Computed values

| Formula | Space group | Case | Theory | Remark | Mean atomic volume [Å3/atom] | observed |
|---|---|---|---|---|---|---|
| PtPdSi₂ | Pmc2₁, No. 26 | +3.6% biaxial strain in the (010) plane | DFT (PBE) | - | 15.8 | - |
| AgCd2CCl | Pmm2 | P4mm order | DFT (PBE) | doubtful: it relaxed to a cell whose proportions differ from the given one's by over 8% | 19.0 | - |
| Hg3S2Se | I-4m2 | - | DFT-LDA | - | 25.9 | - |
| Ni₃Pd | Cmmm, No. 65 | at 4 GPa | PET-OMat-S (machine-learned potential) | - | 12.0 | - |
| CaZrPd₂Pb | Cmmm, No. 65 | at 1 GPa | DFT (PBEsol) | - | 20.4 | - |
| B2 MgAu | Pm3̄m, No. 221 | - | DFT (PBEsol) | - | 17.3 | volume = 17.31 Å³/atom (diffraction) |
| YInSc5N7 | Cm | -1% biaxial strain in the (001) plane | DFT (PBE) | - | 12.1 | - |
| CdHgTe2 | R3m | - | Stillinger-Weber (force field) | - | 33.8 | - |
| L12 FePt3 | Pm-3m | - | DFT (PBE) | not the ground state | 15.0 | volume = 14.42 Å³/atom (diffraction) |
| Ga₂AlP₂Sb | P3m1, No. 156 | - | r2SCAN meta-GGA | - | 23.2 | - |
| Cu₂HgSiTe₄ | Ama2, No. 40 | - | DFT (PBEsol) | - | 27.5 | - |
| MnCoNi | P3m1 | +3% biaxial strain in the (0001) plane | MEAM (force field) | - | 11.8 | - |
| CdHgSe2 | P-4m2 | - | DFT (PBEsol) | - | 28.6 | - |
| Sc4In3N7 | R3m | - | PET-OMAD-S (machine-learned potential) | - | 11.7 | - |
| SiSn | Pm3̄m, No. 221 | - | DFT (PBE) | - | 21.3 | - |
| AlNbO4 | Pnc2 | -0.75% biaxial strain in the (100) plane | DFT (PBEsol) | - | 10.0 | - |
| NaCl-type tin selenide | - | +0.8% biaxial strain in the (001) plane | SevenNet-l3i5 (machine-learned potential) | - | 28.2 | unstrained SnSe (Fm-3m): volume = 27.27 Å³/atom (diffraction) |
| lanthanum hexaboride | Pm3̄m, No. 221 | - | DFT (PBE) | - | 10.3 | volume = 10.26 Å³/atom (diffraction) |
| SiGe | Pmma, No. 51 | - | Tersoff (force field) | - | 21.3 | - |
| Cu₂ThN₂ | P3̄, No. 147 | at 6 GPa | PET-OMat-S (machine-learned potential) | - | 13.1 | - |
| W₄FeNiB₄ | C2/m, No. 12 | - | DFT (PBEsol) | - | 10.2 | - |
| Hf₄Mo₃C₃N₄ | I4mm, No. 107 | - | DFT (PBE) | - | 11.4 | - |
| Zr3N2O3 | Cmc21 | - | DFT (PBEsol) | - | 14.2 | - |
| NaNdS₂ | R3̄m, No. 166 | -0.5% biaxial strain in the (0001) plane | PET-OMat-S+D3(BJ) (machine-learned potential) | - | 23.4 | - |
| CdHgCl₄ | C2/m, No. 12 | - | r2SCAN+D3(BJ) | - | 25.3 | - |
| gold | - | - | DFT (PBE) | - | 18.0 | volume = 16.88 Å³/atom (293 K, diffraction) |
| AgCuAl₂ | P6̄m2, No. 187 | +3% biaxial strain in the (10-10) plane | r2SCAN+rVV10 | - | 15.3 | - |
| K₃NaCrCl₆ | R3̄m, No. 166 | at 8 GPa | r2SCAN meta-GGA | - | 22.4 | - |
| TiSiC₂ | P6₃mc, No. 186 | +1.6% uniaxial strain along [0001] | DFT (PBEsol) | - | 11.7 | - |
| Pb₃SSe₂ | C2/m, No. 12 | - | DFT-LDA | - | 26.2 | - |
| MgZnTe₂ | P4̄m2, No. 115 | - | DFT (PBEsol) | - | 30.5 | - |
| Ni₄SiGe₃ | Pm, No. 6 | - | revTPSS | - | 12.4 | - |